Al1 B1 Ga1 La1 Mn2 (No. 99)
functional: LDA
density of states within about 0.2 eV of the Fermi level: 0.762 states/eV per atom
spin polarisation near the Fermi level: -28.12 %
largest spin moment on one atom: 1.069 μB

Pd4Ag4AlGa (Cmmm)
functional: HSE06
density of states within about 0.4 eV of the Fermi level: 0.231 states/eV per atom
highest zone-centre vibration of the computed cell: 294.7 cm⁻¹
energy of mixing from Pd2Ag2Al and Pd2Ag2Ga in the I4/mmm structure: 0.057 meV/atom

As1 P3 Pt2 (No. 4)
functional: v2-sregTM
hole mass (harmonic mean over directions): 0.213 m_e

Fr1 Sc1 Se2 (No. 194)
functional: PET-MAD-S 1.6 (machine-learned potential)
lowest optical phonon at the zone centre (negative if imaginary): 30.71 cm⁻¹

Ba2 I6 Sn1 (No. 12)
functional: HSE06
calculated smallest direct gap: 3.166 eV

S2 Se6 Te2 Zr5 (No. 156)
functional: r2SCAN+rVV10
remark: without LO-TO splitting
top optical phonon: 314 cm-1

Al3 As1 P2 (No. 119), +2% (001) biaxial strain
functional: r2SCAN
strain normal to the (001) plane: -1.985 %

Ga2 P1 Sb1 (No. 160), +2.4% strain along [0001], no Poisson relaxation
functional: HSE06
density of states within about 0.2 eV of the Fermi level: 0.011 states/eV per atom

Mo1 Nb1 (No. 65)
functional: HSE06
density of states within about 0.2 eV of the Fermi level: 0.531 states/eV per atom
mean Fermi velocity: 8.758 10⁵ m/s

Pd3 Se2 (No. 155)
functional: PBEsol+DMFT
largest lasting moment of a d shell in the paramagnet: 0.030 μB
largest instantaneous moment of a d shell: 0.828 μB
mass enhancement of the quasiparticles: 1.084

LaBN2 (R-3m), -1.5% biaxial strain in the (10-10) plane
functional: r2SCAN
volume: 16 Å³/atom
expt.: unstrained LaBN2 (P-1): volume = 12.64 Å³/atom (diffraction)

SrCaGe2Se4 (P2/m), -1.2% biaxial strain in the (001) plane
functional: PBEsol
calculated band gap: 1.3 eV